DFT results

Calculations on a (10-10) film of PdTe2 (about 10 Å thick, with Se for the outermost Te) with DFT-r2SCAN yield a work function of 5.36 eV. With BLYP, we obtain for a neutral C-on-Ge antisite in Si4GeC3 in P-43m (32-atom cell) a density of states within about 0.4 eV of the Fermi level of 0.060 states/eV per atom. With PBE+D3(BJ), we obtain for Li3GaAlInO6 in Cm a volume of 9.4 Å³/atom. With DFT-r2SCAN, we obtain for orthorhombic CoNiSi2(010) surface in Pmn21 (5.2 Å slab) a work function of 5.04 eV. With HSE06@PBE, we obtain for MgO2 in Pa-3 a calculated widest gap near the Fermi level of 6.168 eV and a calculated gap between filled and empty levels of 6.168 eV. Experimentally, MgO2 (Pa-3) has an optical gap of 4.41 eV (nanostructure, UV-Vis absorption). Calculations on monoclinic ZrGe3O8 in P2/m with MACE-MPA-0 (machine-learned potential) yield a formation energy of -2.15 eV/atom. With PET-OMat-S (machine-learned potential), we obtain for the neutral germanium vacancy (VGe) (site 4 of 5) in rhombohedral ordered Sn0.125Ge0.625Si0.25 in R3m (vs. pure elements, 32 atoms/cell) a formation energy of 2.53 eV. With DFT-PBE, we obtain for a sheet of VSnSe4 in P2/m (1 layer) (remark: doubtful) a magnetic moment of 0.16 μB/atom. With DFT-r2SCAN, we obtain for orthorhombic Nb6SiC2N3 in Amm2 a volume of 12.1 Å³/atom. With r²SCAN+rVV10, we obtain for P substituting for B in Ni2B in I4/mcm (1 in 8) a substitution energy of -0.08 eV. With HSE06@PBE, we obtain for orthorhombic ZnSiN2(100) surface in Pna21 (13.1 Å slab) an electron affinity of 3.03 eV. With PET-OMat-S+D3(BJ) (machine-learned potential), we obtain for monoclinic ordered W0.5Mo0.5S1.5Te0.5 in Pm a volume of 19.4 Å³/atom. Calculations on a fluorine substitutional on carbon (FC) in rhombohedral ordered Hf0.5Zr0.5C in R-3m (1 out of 14) with DFT-r2SCAN yield a substitution energy of -3.23 eV. With DFT (LDA), we obtain for a mercury substitutional on antimony (HgSb) in trigonal ScGe2SbTe5 in P3m1 (1 out of 4) (remark: doubtful: it includes the strain energy of another functional's geometry) a substitution energy of 0.25 eV. Calculations on the neutral potassium vacancy (VK) in Laves phase KBi2 (simulation box of 24 atoms) with DFT-PBEsol (remark: doubtful: the k-mesh, or the interpolation on it, may be too coarse) yield a density of states within about 0.4 eV of the Fermi level of 0.277 states/eV per atom. Calculations on orthorhombic TiSnS4(110) surface in Imma (5.0 Å slab) with DFT-PBE (remark: doubtful: it includes the strain energy of another functional's geometry) yield a surface energy of 0.29 J/m2. Calculations on a sheet of WMoO6 in Pm (2 layers) with DFT-PBE (remark: doubtful) yield an electron affinity of 7.07 eV. With DFT-r2SCAN, we obtain for orthorhombic FeCo2Pt in Pmmm a density of states within about 0.2 eV of the Fermi level of 0.810 states/eV per atom, a mean Fermi velocity of 3.349 10⁵ m/s, a spin polarisation near the Fermi level of -66.62 % and a largest spin moment on one atom of 2.949 μB. With HSE03, we obtain for the (010) surface of Ta2O5 in Cmmm (13.0 Å film) a calculated band gap of 2.09 eV. Measurements on bulk Ta2O5 (phase not stated) find a band gap of 3.85 eV (crystalline). With DFT-PBEsol, we obtain for a selenium substitutional on chlorine (SeCl) in B1 CsCl (1 out of 16) a substitution energy of 3.45 eV. Calculations on zinc-blende GaP(110) surface in F-43m (7.8 Å slab) with DFT-r2SCAN (remark: doubtful: it includes the strain energy of another functional's geometry) yield a surface energy of 0.90 J/m2. Experiment gives the (110) surface of GaP (F-43m) a surface energy of 1.9 J/m² (zinc-blende, (110) face). With DFT-PBEsol, we obtain for PbSb2O6-type SrSb2O6 a formation energy of -2.02 eV/atom. With DFT-PBEsol, we obtain for a (0001)-oriented film of TaSi2 (t ≈ 9 Å, outermost Si atoms replaced with Al) a density of states within about 0.2 eV of the Fermi level of 0.543 states/eV per atom. With DFT-r2SCAN, we obtain for tetragonal Pb4SnS3Te2(010) surface in I4mm (9.3 Å slab) an electron affinity of 3.53 eV. Calculations on a lead substitutional on indium (PbIn) (site 1 of 4) in triclinic In4GaAlP6 in P1 (1 out of 16) with MACE-MPA-0 (machine-learned potential) yield a substitution energy of 1.33 eV. With DFT (LDA), we obtain for hexagonal PdSe(10-10) surface in P63/mmc (13.3 Å slab) a work function of 5.46 eV. With HSE06@PBE, we obtain for a selenium substitutional on chlorine (SeCl) (9-fold site) in orthorhombic ordered Ba0.5Sr0.5FCl in Imma (1 out of 8) a calculated widest gap near the Fermi level of 3.842 eV, a calculated gap between filled and empty levels of 1.556 eV, a net spin moment of the cell of 1 μB and a largest spin moment on one atom of 0.350 μB. Calculations on a neutral interstitial hydrogen atom (H_i) in trigonal Se (+3% biaxial strain in the (0001) plane, 27-atom supercell) with rVV10 yield a largest shift of a host atom of 0.502 Å. With DFT-PBEsol, we obtain for monoclinic Fe2CoNiB4 in Pm a formation energy of -0.43 eV/atom. Calculations on tetragonal W14TaMo in I-42m with PET-OMat-S (machine-learned potential) yield a bulk modulus of 276 GPa. With DFT-PBEsol, we obtain for a neutral Sb vacancy (site 2 of 3) in a sheet of BiSb3SeTe5 (20-atom cell) (remark: doubtful) a work function of 5.15 eV. With DFT-r2SCAN, we obtain for a (11-20)-oriented film of TaN (~7 Å thick) a work function of 4.55 eV.